DFT results

We ran r2SCAN+SOC on a neutral interstitial Ar atom in GaZnMg [C2/m] (supercell size: 24 atoms) and found that its density of states within about 0.4 eV of the Fermi level is 0.290 states/eV per atom.
When Zn2Hg4Se3Te2S [Cm] is calculated with HSE (remark: doubtful: it includes the strain energy of another functional's geometry), the energy of mixing from Hg4Zn2Se3Te3 and Hg4Zn2Se3S3 in the P3m1 structure is 7.033 meV/atom.
We ran HSE on Zn12Si5GeO24 [P1] and found that its hole mass (harmonic mean over directions) is 3.068 m_e.
We ran GGA-PBEsol on a neutral Mn-on-Ge antisite defect in CoMnTiGe [F-43m] (32 atoms per supercell, pure elements as reference) (remark: doubtful) and found that its formation energy is 1.5 eV.
When a neutral Ba vacancy defect (site 1 of 3) in LaBa5O6 [C2/m] (supercell size: 36 atoms) is calculated with GGA-PBEsol, the density of states within about 0.4 eV of the Fermi level is 0.123 states/eV per atom.
We ran GGA-PBEsol on a RuW2HfO8(010) slab [Cmm2] (d_slab = 6.9 Å) and found that its calculated band gap is 0.0 eV.
When a neutral La vacancy in a sheet of LaHI2 (64-atom cell, from the pure elements) is calculated with PET-OMat-S (machine-learned potential), the formation energy is 7.2 eV.
When a two-dimensional structure of BiTi [P4/nmm] (1 monolayer) is calculated with r2SCAN+D3(BJ), the mean distance to the nearest neighbour is 2.892 Å, the height between the outermost atoms is 4.612 Å and the lattice constant a is 3.494 Å.
We ran r²SCAN on Pb2Si5Ge3O18 [Pm] and found that its volume is 13 Å³/atom.
When the neutral Te self-interstitial in Ba2GeTe5 [Cm] (32 atoms per supercell, pure elements as reference) is calculated with vdW-DF (remark: doubtful: it includes the strain energy of another functional's geometry), the formation energy is 0.7 eV.
We ran HSE on a neutral Se vacancy in KBiSSe [R3m] (28-atom cell) and found that its mean outward shift of the defect site's first shell of neighbours is -0.040 Å and its largest shift of a host atom is 0.403 Å.
When pyrochlore Lu2Ti2O7 [Fd-3m] is calculated with GGA-PBEsol, the calculated band gap is 2.5 eV.
When NiFe4 [R-3m] is calculated with r2SCAN+rVV10, the volume is 12 Å³/atom.
When a neutral Pt vacancy defect in PtCo4Nb [F-43m] (24 atoms per supercell, pure elements as reference) is calculated with r²SCAN, the formation energy is 3.2 eV.
When Cu4Au4Ge [I4/mmm] is calculated with PET-MAD-S 1.6 (machine-learned potential), the volume is 15 Å³/atom.
When AlAg2BO4 [I-4] is calculated with HSE12s, the calculated smallest direct gap is 3.235 eV.
When HgMnSe2 [R-3m] is calculated with GGA-PBEsol, the volume is 22 Å³/atom.
We ran HSE on Co substituting for Nb (3-fold site) in hexagonal perovskite Nb4Ba5O15 (substitution level 1/4) (remark: doubtful) and found that its calculated widest gap near the Fermi level is 1.032 eV. Measurements on undoped Nb4Ba5O15 (P-3m1) find a band gap of 3.59 eV (powder, UV-vis diffuse reflectance).
When a neutral Co vacancy defect in Al2CoHf [P4/mmm] (supercell size: 32 atoms) is calculated with r²SCAN (remark: doubtful), the density of states within about 0.4 eV of the Fermi level is 0.522 states/eV per atom, the spin polarisation near the Fermi level is -15.12 %, the net spin moment of the cell is 4.128 μB and the largest spin moment on one atom is 0.911 μB.
We ran r²SCAN on Bi2Ba4O [I4mm] and found that its lattice constant a is 5.291 Å, its lattice constant c is 18.94 Å, its density is 6.158 g/cm³, its mean distance to the nearest neighbour is 3.054 Å and its shortest distance between two atoms is 2.673 Å.
When a neutral Pt interstitial in HfTiPtS6 [P3m1] (36-atom cell) is calculated with HSE06+D3, the calculated widest gap near the Fermi level is 0.594 eV and the calculated gap between filled and empty levels is 0.594 eV.
When a Cu3Sr2O5(100) slab [Cmmm] (d_slab = 5.8 Å) is calculated with r²SCAN, the surface energy is 1.0 J/m2.
We ran GGA-PBEsol on a RuNb3(100) slab [Immm] (d_slab = 9.6 Å) and found that its work function is 4.1 eV.
We ran SOGGA on the (100) surface of Nb8Au [I4/mmm] (19.3 Å film) and found that its density of states within about 0.2 eV of the Fermi level is 1.080 states/eV per atom.
When the (110) surface of Ti3MoCu2 [P4/mmm] (4.4 Å film) is calculated with r2SCAN+SOC, the calculated band gap is 0.0 eV.
We ran r2SCAN0 on Mo substituting for Nb in InNbO4 [P2/c] (1 in 4) (remark: doubtful) and found that its calculated widest gap near the Fermi level is 2.886 eV.
When a Ba2Ca2SbBiS(100) slab [I4mm] (d_slab = 10.4 Å) is calculated with mBEEF, the electron affinity is 1.9 eV.
When huanzalaite (WMgO4) is calculated with HSE, the calculated band gap is 4.9 eV. In the lab, it shows a band gap of 4.95 eV (77 K, excitation threshold of thermally stimulated luminescence).
When MnFe2PtPd2 [P-1] is calculated with GGA-PBEsol, the density of states within about 0.4 eV of the Fermi level is 0.799 states/eV per atom, the spin polarisation near the Fermi level is -34.60 % and the largest spin moment on one atom is 3.591 μB.
When K2HOBr [P21/m] is calculated with DFT-LDA (remark: doubtful: it includes the strain energy of another functional's geometry), the formation energy is -1.7 eV/atom.
When RuNiLaGe2 [I-4m2] is calculated with GGA-PBEsol, the lowest optical phonon at the zone centre (negative if imaginary) is 122.9 cm⁻¹.
When Co5Pd3 [I4/mmm] is calculated with GGA-PBEsol, the formation energy is 0.1 eV/atom.